Calculated properties

vdW-DF-cx gives Ba1 O1 Se2 Si1 [#19] a calculated band gap of 3.4 eV. TPSSh predicts that β-Li3PO4 [#31] (-3% uniaxial strain parallel to [100]) has a calculated band gap of 7.4 eV. In the lab, unstrained Li3PO4 (Pnma) shows an optical gap of 8.16 eV (single crystal, 293 K, optical absorption edge at K = 100 cm-1). PBEsol gives Fe1 Mn2 Ni1 O6 [#146] (same cell size and shape as FeNiTi2O6) a calculated band gap of 0.0 eV. GFN1-xTB (tight binding) gives VW3Se8 [Pmm2] (-1.5% biaxial strain in the (010) plane, other dimensions held) a calculated band gap of 0.0 eV.